DFT results

When trigonal Zr8Mo4CN3 (P-3m1) (at p = 16 GPa) is calculated with r2SCAN+SOC, the average DOS within approximately ±0.4 eV of the Fermi level is 0.810 states/eV per atom. When tetragonal SnZnO2 (P4/nmm) is calculated with rev-vdW-DF2, the volume is 17.1 Å³ per atom. When monoclinic NaMgHI2 (P2/m) is calculated with PBE+D3(BJ), the volume is 25.6 Å³ per atom. When Ge3SnC4 (P3m1) is calculated with PBE+D3(BJ), the ρ_calc is 5.045 g cm⁻³, the ⟨dNN⟩ is 1.957 Å, the lattice parameter a is 3.295 Å, the unit cell dimension c is 13.46 Å and the ⟨dNN⟩ (Sn site, 3-fold coordination) is 2.084 Å. We ran r2SCAN on RbFeCl3 (P63/mmc) (-1% biaxial strain in the (0001) plane) and found that its lattice parameter a is 7.043 Å, its unit cell dimension c is 5.906 Å, its ρ_calc is 3.242 g cm⁻³, its ⟨dNN⟩ is 2.682 Å, its smallest first-neighbour distance of chlorine is 2.472 Å and its longest Cl bond length in the first coordination shell is 2.472 Å. As measured, unstrained RbFeCl3 (P63/mmc) has a = 6.99, c = 5.95 Å (4.2 K, neutron powder diffraction). When orthorhombic Ba4BiSb (Cmcm) is calculated with MACE-MPA-0 (machine-learned potential), the volume is 44.6 Å³ per atom. We ran PW91 on orthorhombic PdNi6CuIn4 (Pmm2) and found that its average DOS within approximately ±0.4 eV of the Fermi level is 0.724 states/eV per atom. We ran PBEsol on orthorhombic nickel germanide ([100], [010] shear strain component = +1.12%) and found that its average DOS within approximately ±0.2 eV of the Fermi level is 0.276 states/eV per atom, its elastic strain energy is 0.630 meV/atom and its stress in shear is 1.353 GPa. When trigonal Cd3Be3S5Se (P3m1) (uniaxial strain ∥ [0001]: +1%) is calculated with r2SCAN, the lattice parameter a is 3.793 Å, the unit cell dimension c is 19.46 Å, the ρ_calc is 4.134 g cm⁻³, the ⟨dNN⟩ is 2.250 Å, the smallest first-neighbour distance of beryllium is 2.065 Å and the longest Be bond length in the first coordination shell is 2.310 Å. When monoclinic Fe3Ni2 (C2/m) (uniaxial strain ∥ [001]: -1.5%) is calculated with PBEsol, the longest Ni bond length in the first coordination shell is 2.808 Å and the mean ε_trans is 0.282 %. We ran AM05 on orthorhombic Ta3CN2 (Amm2) (remark: doubtful: it includes the strain energy of another functional's geometry) and found that its formation enthalpy is -0.94 eV per atom. When rhombohedral TaRe3S4Te4 (R3m) is calculated with PBEsol, the volume is 21.6 Å³ per atom.